DFT results

## GaBNP (P3m1, no. 156), biaxially strained by -3% in the (10-10) plane
PBEsol results
elastic strain energy: 30.36 meV per atom
mean in-plane stress (negative in compression): -14.14 GPa

## GeB2Se4 (I422, no. 97)
r2SCAN results
atomic volume: 19.9 Å³ per atom

## L21 ScCu2In
HSE12s results
lowest Γ-point phonon frequency excluding acoustic modes (imaginary reported as negative): 119.9 cm-1

## Ba2In2O5 (C2/m)
PBEsol results
calculated E_gap: 1.75 eV
observed: Ba2In2O5 (Ima2): optical gap = 2.94 eV (at an unstated temperature, by diffuse reflectance spectroscopy, on a polycrystal)

## Zn2PBr (I-42d)
TASK results
electron effective mass m*: 0.24 mₑ

## ordered Cs0.5Rb0.5BiS2 (C2, no. 5)
r2SCAN results
lowest Γ-point phonon frequency excluding acoustic modes (imaginary reported as negative): 31.17 cm-1

## SnSi5 (C2/m, no. 12)
HSE06 results
remark: without LO-TO splitting
ω_max(Γ): 509 cm-1

## Y2TeH4 (R-3m, no. 166)
PBEsol results
remark: doubtful
electron effective mass m*: 0.56 mₑ